First-principles data

* HfNbTa (No. 107): DFT (r2SCAN) ab-plane electron-phonon resistivity at 300 K 37.74 uOhm cm, e-ph resistivity at 300 K (I ∥ c) 65.73 uOhm cm, electron-phonon coupling parameter 1.313, electron mean free path λ (300 K) 1.785 nm [experiment: HfNbTa (alloy, Im-3m): electron–phonon coupling constant = 0.868 (by McMillan's formula, McMillan formula)]
* HfP2Zr3 (No. 107), keeping the HfTi3P2 lattice: DFT (PBEsol) ab-plane electron-phonon resistivity at 300 K 17.18 uOhm cm, e-ph resistivity at 300 K (I ∥ c) 25.73 uOhm cm, electron-phonon coupling parameter 0.447, electron mean free path λ (300 K) 6.800 nm